First-principles data

α-MgCl₂ (space group R3̄m), +3% (0001) biaxial strain by HSE06@PBE => calculated VBM–CBM gap 6.52 eV; vs measured: unstrained MgCl2 (R-3m): band gap = 7.5 eV (estimated from Cl K X-ray emission and absorption spectra)
Pb₅C₄Ge (space group R3m), at p = 1.5 GPa by r²SCAN => calculated VBM–CBM gap 0.00 eV
NbTaC₂ (space group P6̄), in the unit cell of TaNbN₂ by rSCAN => calculated VBM–CBM gap 0.00 eV
Ni₈Ge₅Si₃ (space group Pm), +3% shear, axes [100] and [010] by LDA => calculated VBM–CBM gap 0.00 eV
ScCu2InO4 (space group C2/m), +3.6% biaxial strain in the (100) plane, other dimensions held by PBE+U => calculated VBM–CBM gap 0.96 eV
NbLuSe₆ (space group Pm), at p = 1 GPa by PBE+D3(BJ) => calculated VBM–CBM gap 0.00 eV
AlB₂N₃ (space group C2/m), at p = 1.5 GPa by PBEsol => calculated VBM–CBM gap 2.75 eV
AgNaClBr (space group P3m1), on the lattice of AgCuClBr by PBE => calculated VBM–CBM gap 2.27 eV